Simulation summary

* InGaPSb in R3m: HISS cell volume per atom 26.8 A^3/atom
* MoPb2 in I4/mcm: DFT-LDA cell volume per atom 21.3 A^3/atom
* rocksalt baria: AFQMC cell volume per atom 21.2 A^3/atom
* ordered Mg$_{0.25}$Cd$_{0.25}$Zn$_{0.5}$Se$_{0.5}$S$_{0.5}$ in C2, #5: r²SCAN cell volume per atom 23.3 A^3/atom
* diindium trisulfide (In$_2$S$_3$) in Imm2, #44, -1% uniaxial strain along [100]: GGA-PBEsol cell volume per atom 25.4 A^3/atom [experimental value: unstrained In2S3 (R-3c): volume = 21.83 Å³/atom (diffraction)]
* InBNP in P3m1, #156, at 5 GPa: MS1 cell volume per atom 13.4 A^3/atom
* HfPd$_5$ in Cmmm, #65: HSE cell volume per atom 15.6 A^3/atom
* SrCuGe3 in I4mm: r²SCAN cell volume per atom 20.0 A^3/atom
* NbZrC in P3m1: PET-MAD-S 1.6 (machine-learned potential) cell volume per atom 15.6 A^3/atom
* Ag2HgGeS3Se in Cm: HSE cell volume per atom 24.1 A^3/atom
* Ti$_4$RhPd in P4/mmm, #123: GGA-PBEsol cell volume per atom 15.2 A^3/atom
* lanthanum lutetium oxide (LaLuO$_3$) in P$\bar{6}$m2, #187: r²SCAN cell volume per atom 20.0 A^3/atom